First-principles data

Compound & Symmetry & System & Method & Remark & Result & lab value \\
\hline
WSSe & - & 2D sheet & HSE03 & doubtful & ionization potential 6.08 eV & - \\
InGaAlAs3 & Imm2 & - & PW91 & - & volume 25.4 Å³ per atom & - \\
Al$_{2}$GaInP$_{4}$ & R3m & - & DFT-PBEsol & - & lattice constant a 3.932 Å; lattice constant c 77.21 Å; density 3.493 g/cm³; mean distance to the nearest neighbour 2.379 Å; shortest distance from Al to its first shell of neighbours 2.352 Å; longest distance from Al to its first shell of neighbours 2.391 Å & - \\
TiWSi$_{2}$ & Pm & +1.6% strain along the [100] axis, no transverse cell relaxation & DFT-PBEsol & - & density of states within about 0.4 eV of the Fermi level 0.571 states/eV per atom; energy relative to the unstrained cell 4.505 meV/atom; uniaxial stress, positive in tension 6.381 GPa & - \\
Li2TaNbO6 & R3 & - & DFT-PBEsol & - & hole mass (harmonic mean over directions) 1.758 m_e & - \\
Ga$_{2}$In$_{2}$Se$_{3}$Te & Cm & - & PET-OMAD-S+D3(BJ) (machine-learned potential) & without LO-TO splitting & top optical phonon 284 cm⁻¹ & - \\
AlBN$_{2}$ & P3m1 & - & GW (G0W0@PBEsol) & - & computed band gap 5.61 eV & - \\
CrCoCu$_{2}$O$_{4}$ & C2/m & - & PBE+U & - & net moment 0.62 μB per atom & - \\
BiScO3 & R3c & - & CHGNet 0.3.0 (machine-learned potential) & - & volume 14.0 Å³ per atom & BiScO3 (C2): volume = 13.73 Å³/atom (diffraction) \\
ordered Cd$_{0.5}$Zn$_{0.5}$F$_{2}$ & Cmmm & - & DFT-PBE & without LO-TO splitting & top optical phonon 463 cm⁻¹ & - \\
ordered GaTe$_{0.5}$Se$_{0.5}$ & - & 2D sheet, strained -0.5% along both in-plane axes & PET-OMat-S (machine-learned potential) & without LO-TO splitting & top optical phonon 279 cm⁻¹ & - \\
SnSrLi$_{2}$S$_{4}$ & I$\bar{4}$2m & pressurized to 3 GPa & DFT-PBEsol & - & volume 20.3 Å³ per atom & SnSrLi2S4 (I-42m) at ambient pressure: volume = 21.94 Å³/atom (296 K, diffraction) \\